Q: What does DFT-HSE06 give for the AgCuIn2Se4 (0 0 1) surface (space group I-4, tetragonal) (outermost layer a half-occupied layer of Se, subsurface CuIn, from the bulk band edges)?
A: The electron affinity (EA) is 4.35 eV.

Task: estimate the r2SCAN+rVV10 result for the AuBaLaSTe2 (1 3 0) surface (space group Cmcm, orthorhombic) (outermost layer Au, subsurface S, from the bulk band edges).
Answer: electron affinity (EA) 3.15 eV

Task: estimate the DFT-HSE06 result for the O7Si2Y2 (0 1 0) surface (space group P21/m, monoclinic) (outermost layer a half-occupied layer of Y, subsurface 2 O, from the bulk band edges).
Answer: electron affinity (EA) -0.85 eV

Q: What does DFT-r2SCAN give for the O7P2Si (11-20) surface (space group P63/m, hexagonal) (outermost layer a half-occupied layer of O, subsurface a half-occupied layer of O and O, from the bulk band edges)?
A: The electron affinity (EA) is 3.85 eV.

Task: estimate the DFT-r2SCAN result for the CrN3Sr2 (1 1 0) surface (space group P-1, triclinic) (outermost layer Sr, subsurface 2 N, from the bulk band edges) (remark: The ionisation energy lies outside the usual range, so it may be wrong).
Answer: electron affinity (EA) 0.50 eV

Q: What does r2SCAN+rVV10 give for the BaPdS2 (0 1 0) surface (space group Cmcm, orthorhombic) (outermost layer Ba, subsurface 2 S, from the bulk band edges)?
A: The electron affinity (EA) is 3.17 eV.

Task: estimate the r2SCAN+U result for the murdochite-type MnNi6O8 (1 0 0) surface (space group Fm-3m, cubic) (outermost layer O, subsurface Ni4O2, from the bulk band edges).
Answer: electron affinity (EA) 3.45 eV

Q: What does r2SCAN+rVV10 give for the rock-salt PbTe (1 1 1) surface (outermost layer a half-occupied layer of Te, subsurface Pb, from the bulk band edges)?
A: The electron affinity (EA) is 4.19 eV.
Measurements on PbTe (Fm-3m) find an electron affinity of 4.6 eV (photoemission).

Task: estimate the DFT-HSE06 result for the MnSb2Sr2 (1 0 0) surface (space group Pnma, orthorhombic) (outermost layer a half-occupied layer of Sb, subsurface 2 Sb and Mn, from the bulk band edges).
Answer: electron affinity (EA) 3.65 eV

Q: What does DFT-r2SCAN give for the delafossite CuLaO2 (02-21) surface (space group R-3m, rhombohedral) (outermost layer a half-occupied layer of La, subsurface O, from the bulk band edges)?
A: The electron affinity (EA) is 0.72 eV.

Task: estimate the DFT-HSE06 result for the ordered ZnSe0.2S0.8 (0 0 1) surface (space group I-4m2, tetragonal) (outermost layer a half-occupied layer of Zn, subsurface Se, from the bulk band edges).
Answer: electron affinity (EA) 2.98 eV

Task: estimate the DFT-r2SCAN result for the Wadsley–Roth Nb9O25P (1 0 0) surface (space group I-4, tetragonal) (outermost layer a half-occupied layer of O, subsurface NbO2, from the bulk band edges).
Answer: electron affinity (EA) 4.97 eV

Q: What does DFT-HSE06 give for the Hf2NiRuSb2 (1 1 0) surface (space group I-42d, tetragonal) (outermost layer Hf2NiRuSb2, subsurface Hf2NiRuSb2, from the bulk band edges)?
A: The electron affinity (EA) is 3.46 eV.

Task: estimate the DFT-HSE06 result for the C4H14F2N2O10P2U2 (0 0 1) surface (space group P-1, triclinic) (outermost layer H (out of NHF), subsurface NF (out of NHF) and H, from the bulk band edges).
Answer: electron affinity (EA) 2.79 eV

Q: What does DFT-HSE06 give for the (001) surface of KPrF4 (space group Pnma) (ending in K over F, from the bulk band edges) (remark: 4f levels left out)?
A: The electron affinity (EA) is -1.20 eV.

Q: What does DFT-r2SCAN give for the B2InO6Sc (10-14) surface (space group R-3, rhombohedral) (outermost layer 2 O, subsurface ScInB2O2, from the bulk band edges)?
A: The electron affinity (EA) is 2.73 eV.

Task: estimate the DFT-HSE06 result for the ordered ZnTe0.5Se0.5 (10-10) surface (space group P3m1, trigonal) (outermost layer ZnTe, subsurface ZnSe, from the bulk band edges).
Answer: electron affinity (EA) 4.11 eV

Task: estimate the DFT-r2SCAN result for the AlB6BiO18Sr6 (10-11) surface (space group R-3, rhombohedral) (outermost layer a half-occupied layer of AlO2, subsurface O, from the bulk band edges).
Answer: electron affinity (EA) 2.05 eV

Q: What does DFT-HSE06 give for the O16Sn7Ti (0 1 0) surface (space group Immm, orthorhombic) (outermost layer 4 O, subsurface TiSn7O8, from the bulk band edges)?
A: The electron affinity (EA) is 5.44 eV.

Q: What does DFT-r2SCAN give for the CFLaN2 (1 0 0) surface (space group Cmcm, orthorhombic) (outermost layer CFLaN2, subsurface CFLaN2, from the bulk band edges)?
A: The electron affinity (EA) is 1.84 eV.

Q: What does DFT-HSE06 give for the Cu4HfTe4 (1 1 2) surface (space group I-42m, tetragonal) (outermost layer Cu, subsurface 2 Cu, Cu and 3 Te, from the bulk band edges)?
A: The electron affinity (EA) is 3.45 eV.

Q: What does DFT-HSE06 give for the CdInPSe (11-20) surface (space group R3m, rhombohedral) (outermost layer CdInPSe, subsurface CdInPSe, from the bulk band edges)?
A: The electron affinity (EA) is 4.51 eV.

Task: estimate the DFT-HSE06 result for the (10-1) surface of Ba2SrSnSe4 (space group P2/m) (ending in Se over BaSr, from the bulk band edges).
Answer: electron affinity (EA) 1.65 eV

Q: What does DFT-HSE06 give for the C12H12BN8Tl (0 0 1) surface (space group P-1, triclinic) (outermost layer H (out of NH), subsurface a half-occupied layer of C2H2, C, H, N (out of NH) and Tl, from the bulk band edges)?
A: The electron affinity (EA) is 0.66 eV.